Simulation summary

Crystal, Space group, observed, Theory, Remark, Result
Ba4GeP, P4/mmm, -, PET-MAD-S 1.6 (machine-learned potential), -, G_VRH 12.44 GPa; Hill Young's modulus EH 32.63 GPa; c11 44.45 GPa; c12 27.41 GPa; c13 14.69 GPa; c33 57.05 GPa
Cs2AgPbF6, Fm-3m, -, SevenNet-l3i5 (machine-learned potential), -, G_VRH 11.41 GPa; Hill Young's modulus EH 31.64 GPa; c11 57.33 GPa; c12 40.87 GPa; c44 14.21 GPa; νH 0.386
ScNi6P4, P-6m2, -, SevenNet-l3i5 (machine-learned potential), -, G_VRH 47.27 GPa; Hill Young's modulus EH 130.7 GPa; c11 263.3 GPa; c12 162.9 GPa; c13 148.3 GPa; c33 235.3 GPa
In3Ga2P2Sb3, R3m, -, SevenNet-l3i5 (machine-learned potential), -, G_VRH 18.07 GPa; Hill Young's modulus EH 46.85 GPa; c11 62.09 GPa; c12 27.05 GPa; c13 23.45 GPa; c33 73.20 GPa
SrGaAlTe4, P4/nbm, -, Hartree-Fock, -, G_VRH 11.70 GPa; Hill Young's modulus EH 29.55 GPa; c11 26.56 GPa; c12 17.78 GPa; c13 9.17 GPa
BaSrCa2Bi2O, I4mm, -, MACE-MPA-0 (machine-learned potential), -, G_VRH 26.54 GPa; Hill Young's modulus EH 64.89 GPa; c11 70.83 GPa; c12 29.17 GPa; c13 19.75 GPa; c33 71.77 GPa
MgLu2SnO6, R-3, -, DFT (LDA), -, G_VRH 68.87 GPa; Hill Young's modulus EH 175.1 GPa; c11 262.7 GPa; c12 116.2 GPa; c13 64.57 GPa
ZrMn2O6, P-31m, -, SevenNet-0 (machine-learned potential), not the ground state, G_VRH 81.10 GPa; Hill Young's modulus EH 217.5 GPa; c11 345.0 GPa; c12 174.8 GPa; c13 184.9 GPa; c33 278.3 GPa
Mg2Cd2ZnTe5, R3m, -, PET-OMAD-S (machine-learned potential), -, G_VRH 13.05 GPa; Hill Young's modulus EH 35.22 GPa; c11 59.82 GPa; c12 30.29 GPa; c13 26.15 GPa; c33 66.62 GPa
MgZr4Zn, P4/mmm, -, SevenNet-l3i5 (machine-learned potential), -, G_VRH 24.06 GPa; Hill Young's modulus EH 65.37 GPa; c11 97.57 GPa; c12 63.90 GPa; c13 70.10 GPa; c33 89.30 GPa
Ga2Br4ICl, Cm, -, MACE-MPA-0+D3(BJ) (machine-learned potential), -, G_VRH 9.50 GPa; Hill Young's modulus EH 24.13 GPa; νH 0.271
In3GaAl2Sb6, P3m1, -, DFT-PBEsol, -, G_VRH 23.07 GPa; Hill Young's modulus EH 59.41 GPa; c11 80.09 GPa; c12 34.38 GPa; c13 23.98 GPa; c33 94.26 GPa
Lu6As2PSb3, C2/m, -, MACE-MPA-0 (machine-learned potential), -, G_VRH 43.30 GPa; Hill Young's modulus EH 108.0 GPa; νH 0.247; longitudinal wave speed cL in a polycrystal 3.829 km/s; aggregate shear-wave velocity VS 2.220 km/s; Debye temperature (elastic) 250.4 K
Mg2Cd2HgSeTe4, Cm, -, PET-OMAD-S (machine-learned potential), -, G_VRH 12.01 GPa; Hill Young's modulus EH 32.67 GPa; highest zone-center phonon frequency of the computed cell 273.2 1/cm; ΔE_mix vs. Imm2 Cd4HgSeTe4 and Imm2 Mg4HgSeTe4 2.525 meV per atom; νH 0.361; longitudinal wave speed cL in a polycrystal 3.190 km/s
Zr4SnC2As, P-6m2, -, DFT-PBEsol, -, G_VRH 97.53 GPa; Hill Young's modulus EH 241.3 GPa; c11 262.8 GPa; c12 82.77 GPa; c13 102.9 GPa; c33 277.7 GPa
AgCuAl2Te4, I-42m, -, PET-OMAD-S (machine-learned potential), -, G_VRH 18.03 GPa; Hill Young's modulus EH 48.50 GPa; c11 67.10 GPa; c12 46.11 GPa; c13 43.61 GPa; c33 68.71 GPa
RbScGeBr3Cl3, P1, -, PET-OMat-S (machine-learned potential), -, G_VRH 4.64 GPa; Hill Young's modulus EH 12.40 GPa; highest zone-center phonon frequency of the computed cell 285.0 1/cm; ΔE_mix vs. P312 RbScGeCl6 and P312 RbScGeBr6 -0.647 meV per atom; νH 0.337; longitudinal wave speed cL in a polycrystal 2.556 km/s
PdAlSb, F-43m, -, SevenNet-l3i5 (machine-learned potential), -, G_VRH 10.90 GPa; Hill Young's modulus EH 31.46 GPa; c11 105.2 GPa; c12 84.43 GPa; c44 11.26 GPa; νH 0.443
AgZnSbO4, I-4, -, MACE-MPA-0 (machine-learned potential), -, G_VRH 13.99 GPa; Hill Young's modulus EH 38.28 GPa; c11 65.74 GPa; c12 41.79 GPa; c13 42.23 GPa; c33 54.27 GPa
Ti2AgZn, I4/mmm, -, PET-OMat-S (machine-learned potential), -, G_VRH 32.92 GPa; Hill Young's modulus EH 88.85 GPa; c11 131.2 GPa; c12 69.56 GPa; c13 84.25 GPa; c33 153.5 GPa
CuGe2Bi3, Imm2, -, PET-MAD-S 1.6 (machine-learned potential), -, G_VRH 15.40 GPa; Hill Young's modulus EH 41.55 GPa; νH 0.349; longitudinal wave speed cL in a polycrystal 2.993 km/s; aggregate shear-wave velocity VS 1.441 km/s; Debye temperature (elastic) 153.2 K
Hg3ZnTe4, I-42m, -, DFT-PBEsol, -, G_VRH 16.15 GPa; Hill Young's modulus EH 43.15 GPa; c11 56.67 GPa; c12 37.59 GPa; c13 37.60 GPa; c33 56.48 GPa
CaPdGa6, P4/mmm, -, MACE-MPA-0 (machine-learned potential), -, G_VRH 21.99 GPa; Hill Young's modulus EH 58.52 GPa; c11 83.26 GPa; c12 32.63 GPa; c13 49.03 GPa; c33 98.37 GPa
zircon-type HfSiO4, -, "Young's modulus 297 GPa (powder, nanoindentation)", DFT-PBEsol, -, G_VRH 111.0 GPa; Hill Young's modulus EH 287.8 GPa; c11 441.3 GPa; c12 73.41 GPa; c13 152.9 GPa; c33 491.8 GPa